Simulation summary

Within DFT (r2SCAN), Na4Cu(P3O9)2·4H2O (P-1, #2) is found to have a magnetisation of 0.026 T. InNi9Sc2 (R-3m, #166) was studied in DFT (r2SCAN), where its magnetisation equals 0.15 T and its spin polarisation at Fermi level equals -44 %. ClEuO3Ti (C2/m, #12) was studied in DFT (r2SCAN), where its magnetisation equals 0.76 T. GaNi8Zr3 (R3m, #160) was studied in DFT (r2SCAN), where its magnetisation equals 0.042 T and its spin polarisation at Fermi level equals 5 %. Within DFT (r2SCAN), Ba2MgAl (Cmcm) is found to have a magnetisation of 0.036 T and a spin polarisation at Fermi level of 19 %. B4MnMo3 (Pmm2, #25) was studied in DFT (r2SCAN), where its magnetisation equals 0.40 T and its spin polarisation at Fermi level equals -5 %. Within r2SCAN+U, Ce3TaO6Br3 (P63/m) is found to have a magnetisation of 0.11 T and a spin polarisation at Fermi level of 100 %. Within r2SCAN+U, Co5Cr3O16 (Cm, #8) is found to have a magnetisation of 0.15 T and a spin polarisation at Fermi level of 100 %. Within DFT (r2SCAN), GaIr2Li2SiTi2 (P-4m2, #115) is found to have a magnetisation of 0.031 T and a spin polarisation at Fermi level of -12 %. Within DFT (r2SCAN), Ag2Cu2F5 (Cm) is found to have a magnetisation of 0.099 T and a spin polarisation at Fermi level of -100 %. Within DFT (r2SCAN), Ni14ScTi (P4/mmm, #123) is found to have a magnetisation of 0.46 T and a spin polarisation at Fermi level of -80 %. Within r2SCAN+U, CrGe2LiO6 pyroxene is found to have a magnetisation of 0.32 T. Mn5O24P6Ti (P1, #1) was studied in r2SCAN+U, where its magnetisation equals 0.35 T. cerium pyrosilicate (P2_1/c, #14) was studied in r2SCAN+U, where its magnetisation equals 0.15 T. Within r2SCAN+rVV10, C17H14CoN2O4 (P-1, #2) is found to have a magnetisation of 0.10 T. CuMg30MnO32 (P4/mmm, #123) was studied in r2SCAN+U, where its magnetisation equals 0.078 T. Within DFT (r2SCAN), B3Co10Sb (Fm-3m, #225) is found to have a magnetisation of 0.87 T and a spin polarisation at Fermi level of -43 %. Within DFT (r2SCAN), TiYZn4 (F-43m, #216) is found to have a magnetisation of 0.30 T and a spin polarisation at Fermi level of 8 %. BaBiLa (I4/mmm, #139) was studied in r2SCAN+rVV10, where its magnetisation equals 0.082 T and its spin polarisation at Fermi level equals 45 %. CuF4Zn (I-4, #82) was studied in DFT (r2SCAN), where its magnetisation equals 0.13 T. Within DFT (r2SCAN), Fe2CuGa (I4/mmm) is found to have a magnetisation of 1.22 T and a spin polarisation at Fermi level of -26 %. In the lab, Fe2CuGa (F-43m) shows a saturation moment per atom of 0.85 μB (polycrystal, 5 K, SQUID magnetometry at 5 T). Pt4Rh3V2 (C2/m, #12) was studied in DFT (r2SCAN), where its magnetisation equals 0.077 T and its spin polarisation at Fermi level equals 5 %. Within DFT (r2SCAN), Fe5Rh (P4/mmm) is found to have a magnetisation of 2.35 T and a spin polarisation at Fermi level of -52 %. Within DFT (r2SCAN), MnSn2Zr6 (P-62m, #189) is found to have a magnetisation of 0.16 T and a spin polarisation at Fermi level of 36 %. Within DFT (r2SCAN), KNb8O14 (Pbam, #55) is found to have a magnetisation of 0.041 T and a spin polarisation at Fermi level of -68 %. Within r2SCAN+U, Na5FeF8 (Cmmm) is found to have a magnetisation of 0.30 T. ordered W2.5Mo0.5Cr2 (P4/mmm, #123) was studied in DFT (r2SCAN), where its magnetisation equals 0.027 T and its spin polarisation at Fermi level equals -28 %. AuNNp (P4/nmm, #129) was studied in DFT (r2SCAN), where its magnetisation equals 0.64 T and its spin polarisation at Fermi level equals 89 %. Within r2SCAN+rVV10, CdCsPuS3 (Cmcm, #63) is found to have a magnetisation of 0.33 T. BiBr6NiRb (P312, #149) was studied in r2SCAN+U+rVV10, where its magnetisation equals 0.074 T. Within DFT (r2SCAN), AlCuTi (Cmcm, #63) is found to have a magnetisation of 0.078 T and a spin polarisation at Fermi level of 3 %. FeMn4Ta5 (P4/mmm, #123) was studied in DFT (r2SCAN), where its magnetisation equals 0.063 T and its spin polarisation at Fermi level equals 50 %.